[HSEsol] AsRbZn [P63/mmc]: formation energy = -0.52 eV per atom
[HSE06] calcite-type vanadium borate: formation energy = -2.68 eV per atom
[r2SCAN] Sc2Ir5BeB2 [P4/mbm]: formation energy = -0.89 eV per atom
[r2SCAN+rVV10] AuSbSr2 [Fm-3m]: formation energy = -1.05 eV per atom
[r2SCAN] CuGa4Ni2 [P4/mmm]: formation energy = -0.23 eV per atom
[r2SCAN] CsH4F5 [Fdd2]: formation energy = -1.99 eV per atom
[HSEsol] CsSe6Sn2Tl [P1]: formation energy = -0.56 eV per atom
[r2SCAN+U] NiMnCrO4 [Imma]: formation energy = -1.86 eV per atom
[r2SCAN] Ga2NbZn [I4/mmm]: formation energy = -0.24 eV per atom
[PBE] MnTa2O6 (manganese tantalate) [R3]: formation energy = -2.50 eV per atom
[r2SCAN] chalcopyrite In0.5Ga0.5P: formation energy = -0.44 eV per atom
[r2SCAN+rVV10] HgIBr (mercury(II) bromide iodide) [C2/m]: formation energy = -0.43 eV per atom
[r2SCAN] GeLi5 [P-3m1]: formation energy = -0.26 eV per atom
[r2SCAN] Os3TcY2 [P63/mmc]: formation energy = -0.30 eV per atom
[HSE06] FeGaLi2O4 [I-42m]: formation energy = -1.98 eV per atom
[PBE] Al2Ni3Y [P6/mmm]: formation energy = -0.62 eV per atom
[PBE] Sr2Si (distrontium silicide) [P-62m]: formation energy = -0.33 eV per atom [experimental value: Sr2Si (Pnma): formation enthalpy -119.1 kJ/mol, or -0.4115 eV/atom (powder, 298 K, Knudsen effusion mass spectrometry and weight loss)]
[r2SCAN] SrAl2O4 (strontium aluminate) [C2]: formation energy = -3.20 eV per atom [experimental value: SrAl2O4 (P21): formation enthalpy -2325 kJ/mol (298 K, Barin's thermochemical tables)]
[r2SCAN] Na2PbTl2 [P41212]: formation energy = -0.13 eV per atom
[r2SCAN] IrMn2 [Cmmm]: formation energy = -0.42 eV per atom
[r2SCAN] Ge3Ta4W [I4/mcm]: formation energy = -0.30 eV per atom
[r2SCAN] CsBO2 [Cmc21]: formation energy = -2.39 eV per atom [experimental value: CsBO2 (R-3c): formation enthalpy -972 kJ/mol (298 K)]
[PBE] BiK2Tl [Fm-3m]: formation energy = -0.24 eV per atom
[r2SCAN+U] Ac2MgO6V [Pmna]: formation energy = -3.33 eV per atom